Computed values

With r²SCAN, we obtain for FLuS (space group #164) an average volume per atom of 18.3 A^3/atom. Measurements on FLuS (R-3m) find a volume of 18.72 Å³/atom (diffraction).
With r2SCAN+rVV10, we obtain for ClLu3O3S (space group #166) an average volume per atom of 16.3 A^3/atom.
With r²SCAN, we obtain for N2SrU (space group #166) an average volume per atom of 16.6 A^3/atom.
With r²SCAN, we obtain for Ga2Ni2Si (space group #164) an average volume per atom of 13.0 A^3/atom.
With r2SCAN+D4, we obtain for Al2AsSb (space group #122) an average volume per atom of 25.7 A^3/atom.
Calculations on DyCoGa5 (space group P4/mmm) with r²SCAN yield an average volume per atom of 16.8 A^3/atom.
With r²SCAN, we obtain for CaHPd3 (space group #221) an average volume per atom of 14.1 A^3/atom.
With r²SCAN, we obtain for Ca6O8Zr (space group #225) an average volume per atom of 14.5 A^3/atom.